How well do first-principles methods describe L12 MnNi3?

Volume
- measured: 11.60 Å³/atom (diffraction)
- calculated, the RPA on the volume (on r2SCAN's orbitals): 11.51 Å³/atom
- calculated, SevenNet-l3i5 (machine-learned potential): 11.29 Å³/atom
- calculated, hybrid DFT (HSE06): 11.58 Å³/atom
- calculated, WC: 10.81 Å³/atom
- calculated, MS2: 10.92 Å³/atom
- calculated, revPBE: 11.63 Å³/atom
- calculated, MACE-MPA-0 (machine-learned potential): 11.44 Å³/atom
- calculated, DFT (r2SCAN): 11.17 Å³/atom
- calculated, TM: 10.96 Å³/atom
- calculated, DFT (LDA): 10.32 Å³/atom
- calculated, DFT (PBEsol): 10.76 Å³/atom
- calculated, DFT (PBE): 11.34 Å³/atom
- calculated, HSE12s: 12.06 Å³/atom
- calculated, AM05: 10.62 Å³/atom

Band gap
- measured: 0 eV (ordered fcc, metallic, no gap)
- calculated, WC: 0.00 eV
- calculated, DFT (PBEsol): 0.00 eV
- calculated, LDA (VWN): 0.00 eV
- calculated, HSE12s: 0.00 eV
- calculated, DFT (LDA): 0.00 eV
- calculated, DFT (PBE): 0.00 eV
- calculated, vdW-DF: 0.00 eV
- calculated, MVS: 0.00 eV
- calculated, DFT (r2SCAN): 0.00 eV
- calculated, PBEsol+SOC: 0.00 eV
- calculated, hybrid DFT (HSE06): 0.00 eV
- calculated, MGGAC: 0.00 eV
- calculated, PBEsol+DMFT: 0.00 eV
- calculated, OFR2: 0.00 eV